| Formula | Space group | System | Method | Remark | Result | measured |
|---|---|---|---|---|---|---|
| Sn3As4 | P-43m | - | DFT (PBE) | - | bulk modulus K 35 GPa | - |
| bismuth(III) arsenate (BiAsO₄) | Cmmm, No. 65 | - | MACE-MPA-0 (machine-learned potential) | - | lowest zone-center optical phonon frequency (negative if imaginary) 49.35 cm^-1 | - |
| W₂MoTe₆ | - | nanosheet | DFT (PBEsol) | - | ionization potential (IP) 4.83 eV | - |
| HfTaCN | R3m, No. 160 | - | DFT-LDA | - | average DOS within approximately ±0.2 eV of the Fermi level 0.286 states/eV per atom; average Fermi velocity 7.920 10⁵ m/s | - |
| niobium stannide (Nb₃Sn) | Pm3̄m, No. 221 | -1.5% biaxial strain parallel to (111) | rSCAN | - | average DOS within approximately ±0.2 eV of the Fermi level 0.924 states/eV per atom; average Fermi velocity 3.116 10⁵ m/s | - |
| FeCoB₂ | I4̄m2, No. 119 | - | DFT (PBE) | - | magnetic moment 0.40 Bohr magnetons per atom | - |
| Sc₃InO₆ | R3, No. 146 | - | DFT (PBEsol) | - | calculated direct gap Eg,dir 3.751 eV | - |
| Ba₂ZrTiO₆ | P4mm, No. 99 | - | r2SCAN meta-GGA | doubtful: it includes the strain energy of another functional's geometry | heat of formation -3.54 eV/atom | - |
| Pb₃HfSn₂O₉ | P4/mmm, No. 123 | pressurized to 10 GPa | DFT (PBEsol) | - | calculated direct gap Eg,dir 2.656 eV | - |
| hexagonal-diamond germanium | P6₃/mmc, No. 194 | under uniaxial strain of +0.8% in the [112̄0] direction | DFT (PBEsol) | - | average volume per atom 23.1 A^3/atom | unstrained Ge (Fd-3m): volume = 22.63 Å³/atom (diffraction) |
| Hf3ZrSi4S4 | I4mm | -0.8% biaxial strain in the (100) plane | CHGNet 0.3.0+D3(BJ) (machine-learned potential) | - | total energy per atom referenced to zero strain 1.924 meV per atom; mean in-plane stress σ∥ (positive = tensile) -2.229 GPa | - |
| magnesium sulphide (MgS) | P3m1, No. 156 | +2% biaxial strain parallel to (0001) | PET-OMat-S+D3(BJ) (machine-learned potential) | - | average volume per atom 22.7 A^3/atom | unstrained MgS (Fm-3m): volume = 17.61 Å³/atom (diffraction) |
| Mg₄Zn₃O₇ | R3̄m, No. 166 | under uniaxial strain of +3% in the [11̄00] direction | SevenNet-0 (machine-learned potential) | - | total energy per atom referenced to zero strain 5.090 meV per atom; σ_uniaxial (tensile > 0) 5.439 GPa | - |
| LaTaO4 | P2/c | -0.5% uniaxial strain along [001] | PBE0 | - | calculated direct gap Eg,dir 6.583 eV | - |
| CoPbH₃ | Cmcm, No. 63 | +1.2% biaxial strain parallel to (010) | DFT-LDA | - | average volume per atom 10.6 A^3/atom | - |
| Pb₃Se₂Te | C2/m, No. 12 | C2/m atomic arrangement | PET-OMat-S (machine-learned potential) | - | heat of formation -0.51 eV/atom | - |